Computed values

Hf2S3Se [P3m1, trigonal], under 4 GPa by HSEsol → calculated smallest direct gap 2.025 eV
double perovskite MgLa2TiO6, +0.8% [100] uniaxial strain by DFT-PBEsol → calculated smallest direct gap 3.200 eV
HfO2 [P4_2/nmc, tetragonal], -0.8% [100] uniaxial strain by B3LYP → calculated smallest direct gap 6.690 eV; vs measured: unstrained HfO2 (phase not stated): smallest direct gap = 5.9 eV
Ge2CO6 [C2, monoclinic], +1.6% equibiaxial strain in (001), other strain components zero by HSE06@PBE → calculated smallest direct gap 5.656 eV
Mo4S3Se5 [Pm, monoclinic], -1% [100] uniaxial strain by HSE06@PBE → calculated smallest direct gap 1.577 eV
HfSiO4 [P-4m2, tetragonal] by HSE06@PBE → calculated smallest direct gap 3.899 eV
CdZnSSe [P3m1] by DFT-PBE → calculated smallest direct gap 0.599 eV; vs measured: Cd0.5Zn0.5S0.5Se0.5 (wurtzite, P63mc): band gap = 2.43 eV (film, 300 K, optical transmission)
BaPbHf2O6 [P4/mmm, tetragonal] by DFT-HSE06 → calculated smallest direct gap 4.883 eV
LaNbO4 [P-4m2, tetragonal], under 6 GPa by DFT-PBEsol → calculated smallest direct gap 1.916 eV; vs measured: LaNbO4 (monoclinic fergusonite, C2/c) at ambient pressure: band gap = 4.35 eV (powder, UV-vis diffuse reflectance)
K4CdP2 [R-3m, rhombohedral], +3% [0001] uniaxial strain by GLLB-SC → calculated smallest direct gap 3.025 eV
CdZn2O3 [Cm, monoclinic], -1% [010] uniaxial strain by HSE06@PBE → calculated smallest direct gap 1.726 eV
SnSiO4 [Cmmm, orthorhombic] by r2SCAN+D3(BJ) → calculated smallest direct gap 3.084 eV